First-principles data

Task: estimate the r2SCAN+rVV10 result for Cs₃Eu₂F₉ in P-3m1, No. 164 (remark: the magnetic order is undecided).
Answer: maximum on-site magnetic moment 5.85 Bohr magnetons and magnetization 0.46 T

Q: What does r2SCAN+U give for SrZnNiO₃ in Pmmm, No. 47?
A: The maximum on-site magnetic moment is 1.62 Bohr magnetons, the magnetization is 0.00 T and the lowest energy among non-FM spin configurations, referenced to FM is -76 meV per magnetic atom.

Task: estimate the r2SCAN+U+rVV10 result for BiNi₃O₆ in R-3m, No. 166.
Answer: maximum on-site magnetic moment 1.05 Bohr magnetons, magnetization 0.00 T and lowest energy among non-FM spin configurations, referenced to FM -15 meV per magnetic atom

Task: estimate the DFT-r2SCAN result for Cu₂Mo₂O₅ in Pmma, No. 51.
Answer: maximum on-site magnetic moment 0.21 Bohr magnetons, magnetization 0.00 T, modulus of the electron spin polarization P(EF) 0.00 % and lowest energy among non-FM spin configurations, referenced to FM -13 meV per magnetic atom

Q: What does DFT-r2SCAN give for Fe₅CoPt₂ in R-3m, No. 166?
A: The maximum on-site magnetic moment is 3.20 Bohr magnetons, the magnetization is 2.04 T, the modulus of the electron spin polarization P(EF) is 62 % and the lowest energy among non-FM spin configurations, referenced to FM is 118.5 meV per magnetic atom.

Q: What does DFT-r2SCAN give for Sr2CoSe4 in P21/c (remark: the magnetic order is undecided)?
A: The maximum on-site magnetic moment is 1.26 Bohr magnetons.

Task: estimate the DFT-HSE06 result for AgMn(SeO₄)₂ in P-1, No. 2.
Answer: maximum on-site magnetic moment 3.32 Bohr magnetons, magnetization 0.00 T and lowest energy among non-FM spin configurations, referenced to FM -1 meV per magnetic atom

Task: estimate the DFT-r2SCAN result for Mn₃Zn₂Ge₅ in P3, No. 143.
Answer: maximum on-site magnetic moment 3.82 Bohr magnetons, magnetization 0.59 T, modulus of the electron spin polarization P(EF) 8 % and lowest energy among non-FM spin configurations, referenced to FM -12 meV per magnetic atom

Task: estimate the r2SCAN+U result for HgSc₅Cr₅F₃₀ in I-4, No. 82 (remark: the magnetic order is undecided).
Answer: maximum on-site magnetic moment 2.41 Bohr magnetons, magnetization 0.06 T and lowest energy among non-FM spin configurations, referenced to FM -1 meV per magnetic atom

Task: estimate the DFT-r2SCAN result for Sc2HfSi in P42/n (remark: the magnetic order is undecided).
Answer: maximum on-site magnetic moment 0.21 Bohr magnetons, magnetization 0.11 T, modulus of the electron spin polarization P(EF) 7 % and lowest energy among non-FM spin configurations, referenced to FM 2 meV per magnetic atom

Task: estimate the DFT-r2SCAN result for Ag₄Cu₅O₁₀ in C2/m, No. 12 (remark: the magnetic order is undecided).
Answer: maximum on-site magnetic moment 0.95 Bohr magnetons, magnetization 0.10 T, modulus of the electron spin polarization P(EF) 19 % and lowest energy among non-FM spin configurations, referenced to FM -1 meV per magnetic atom

Task: estimate the r2SCAN+rVV10 result for Fe₂SBr₂ in C2, No. 5.
Answer: maximum on-site magnetic moment 3.22 Bohr magnetons, magnetization 0.00 T and lowest energy among non-FM spin configurations, referenced to FM -162 meV per magnetic atom

Q: What does DFT-r2SCAN give for Ba2Sb2Te5 in I4/mmm?
A: The maximum on-site magnetic moment is 0.25 Bohr magnetons, the magnetization is 0.00 T, the modulus of the electron spin polarization P(EF) is 0.00 % and the lowest energy among non-FM spin configurations, referenced to FM is -13 meV per magnetic atom.

Task: estimate the DFT-r2SCAN result for CaNiMn₄N₄ in P2₁/m, No. 11 (remark: the magnetic order is undecided).
Answer: maximum on-site magnetic moment 3.34 Bohr magnetons, magnetization 0.06 T and modulus of the electron spin polarization P(EF) 15 %

Experimentally, CuO (C2/c) has an ordered moment of 0.64 μB (for Cu).
Q: What does r2SCAN+U give for CuO in P2₁/c, No. 14?
A: The maximum on-site magnetic moment is 0.64 Bohr magnetons, the magnetization is 0.00 T and the lowest energy among non-FM spin configurations, referenced to FM is -50 meV per magnetic atom.

Task: estimate the DFT-r2SCAN result for Ni4Pd6H in Cmmm.
Answer: maximum on-site magnetic moment 1.06 Bohr magnetons, magnetization 0.43 T, modulus of the electron spin polarization P(EF) 77 % and lowest energy among non-FM spin configurations, referenced to FM 15.4 meV per magnetic atom

Task: estimate the r2SCAN+U+rVV10 result for CrSi₂O₅ in C2/m, No. 12.
Answer: maximum on-site magnetic moment 2.90 Bohr magnetons, magnetization 0.00 T and lowest energy among non-FM spin configurations, referenced to FM -165 meV per magnetic atom

Q: What does DFT-r2SCAN give for TaFeAl₂ in P1, No. 1?
A: The maximum on-site magnetic moment is 2.73 Bohr magnetons, the magnetization is 0.18 T, the modulus of the electron spin polarization P(EF) is 8 % and the lowest energy among non-FM spin configurations, referenced to FM is -25 meV per magnetic atom.

Q: What does r2SCAN+U give for Ti₂GeO₃ in Amm2, No. 38?
A: The maximum on-site magnetic moment is 0.67 Bohr magnetons and the magnetization is 0.00 T.

Q: What does r2SCAN+U give for Cs₂BiCu₃F₁₁ in Cm, No. 8?
A: The maximum on-site magnetic moment is 0.81 Bohr magnetons, the magnetization is 0.00 T and the lowest energy among non-FM spin configurations, referenced to FM is -23.9 meV per magnetic atom.

Task: estimate the r2SCAN+U result for Sr₂ZnCoO₄ in Cmc2₁, No. 36.
Answer: maximum on-site magnetic moment 2.41 Bohr magnetons, magnetization 0.00 T and lowest energy among non-FM spin configurations, referenced to FM -2 meV per magnetic atom

As measured, MnCuAs (tetragonal Cu2Sb type, P4/nmm) has an ordered moment of 3.6 μB (film, for Mn, 300 K, neutron diffraction).
Task: estimate the r2SCAN+rVV10 result for tetragonal MnCuAs in P4/nmm, No. 129.
Answer: maximum on-site magnetic moment 3.91 Bohr magnetons, magnetization 0.00 T, modulus of the electron spin polarization P(EF) 0.00 % and lowest energy among non-FM spin configurations, referenced to FM -161 meV per magnetic atom

Q: What does DFT-r2SCAN give for BaLa₂MoO₆ in P2₁, No. 4?
A: The maximum on-site magnetic moment is 1.04 Bohr magnetons, the magnetization is 0.00 T and the lowest energy among non-FM spin configurations, referenced to FM is -2 meV per magnetic atom.

Q: What does DFT-r2SCAN give for SrFe₄Si₂P₂ in P4/nmm, No. 129?
A: The maximum on-site magnetic moment is 2.76 Bohr magnetons, the magnetization is 0.00 T, the modulus of the electron spin polarization P(EF) is 0.00 % and the lowest energy among non-FM spin configurations, referenced to FM is -99 meV per magnetic atom.